Cs2 Cu1 O2 (space group Immm) | r2SCAN+rVV10 | cell volume per atom: 19.3 Å³ per atom; vs measured: Cs2 Cu1 O2 (I4/mmm): volume = 23.03 Å³/atom (diffraction)
Cs2 Cu1 F6 (space group I4/mmm) | r²SCAN | cell volume per atom: 19.8 Å³ per atom; vs measured: Cs2 Cu1 F6 (Fm-3m): volume = 19.41 Å³/atom (diffraction)
Ba2 Ir1 Si5 (space group Amm2) | r²SCAN | cell volume per atom: 21.6 Å³ per atom
As1 Na1 Ni1 O4 (space group R-3) | r2SCAN+rVV10 | cell volume per atom: 13.1 Å³ per atom
Ir2 Si1 Zr2 (space group I4/mmm), ISPIN = 1 | r²SCAN | cell volume per atom: 19.7 Å³ per atom
Fe3O2F5 (space group Cmmm) | r2SCAN+U | cell volume per atom: 13.2 Å³ per atom
Cs2 Ge1 S4 (space group C2/m) | r2SCAN+rVV10 | cell volume per atom: 31.7 Å³ per atom; vs measured: volume = 32.09 Å³/atom (293 K, diffraction)
Cu4 In1 Sc1 (space group F-43m) | r²SCAN | cell volume per atom: 14.4 Å³ per atom
I4 Tl1 Y1 (space group P-1) | r²SCAN | cell volume per atom: 45.0 Å³ per atom
Cr1 F2 O1 (space group I41/amd) | r2SCAN+U | cell volume per atom: 15.3 Å³ per atom
ferroelectric KH2AsO4 | r2SCAN+rVV10 | cell volume per atom: 12.6 Å³ per atom
Al1 Ga4 Ir4 Nb4 (space group P-43m) | r²SCAN | cell volume per atom: 17.1 Å³ per atom
F6 K2 Mn1 Pd1 (space group P4/mmm) | r2SCAN+U | cell volume per atom: 15.1 Å³ per atom
Cr2 Mn1 O6 Tl2 (space group C2/c) | r2SCAN+rVV10 | cell volume per atom: 15.0 Å³ per atom
Cl1 H1 Hf1 O2 (space group C2/m) | HSE06 | cell volume per atom: 14.8 Å³ per atom
PON (space group R32) | GGA-PBE | cell volume per atom: 14.5 Å³ per atom
TiH (space group F-43m) | r²SCAN | cell volume per atom: 10.1 Å³ per atom
Cd1 La1 Si1 (space group P-6m2) | r²SCAN | cell volume per atom: 25.2 Å³ per atom
Ga1 Hf1 S3 (space group P3m1) | r2SCAN+rVV10 | cell volume per atom: 22.2 Å³ per atom
Be1 Li1 N1 (space group Pnma) | r2SCAN+rVV10 | cell volume per atom: 6.6 Å³ per atom; vs measured: Be1 Li1 N1 (P21/c): volume = 8.58 Å³/atom (diffraction)
Cu6 Na1 Se2 (space group P4/mmm) | r2SCAN+rVV10 | cell volume per atom: 15.5 Å³ per atom
Ca1 O6 Pb1 V2 (space group I4mm) | r²SCAN | cell volume per atom: 12.9 Å³ per atom
Al1 H1 Se1 (space group P-1) | r2SCAN+rVV10 | cell volume per atom: 16.8 Å³ per atom
Cs1 Sb4 Tl1 Zn4 (space group I4) | r²SCAN | cell volume per atom: 27.4 Å³ per atom
Cl2 Lu3 Na1 O4 (space group Cmcm) | GGA-PBE | cell volume per atom: 19.0 Å³ per atom
In4 Mg1 Sn1 Zr2 (space group I4/mmm) | r²SCAN | cell volume per atom: 22.2 Å³ per atom
Co2 Li3 O11 P3 (space group P1) | r²SCAN | cell volume per atom: 12.0 Å³ per atom
As2 F3 Mn2 Ta1 (space group C2) | r2SCAN+rVV10 | cell volume per atom: 17.6 Å³ per atom
K1 Pt2 S3 (space group R-3m) | HSE06 | cell volume per atom: 23.5 Å³ per atom; vs measured: volume = 22.63 Å³/atom (diffraction)
Br6 Mo1 Tl2 (space group C2/m) | r2SCAN+U | cell volume per atom: 31.9 Å³ per atom
Cr3 O13 Th2 (space group R32) | r2SCAN+U | cell volume per atom: 19.7 Å³ per atom
Cl6 Cr1 Cs2 Li1 (space group P-3m1) | r2SCAN+rVV10 | cell volume per atom: 26.1 Å³ per atom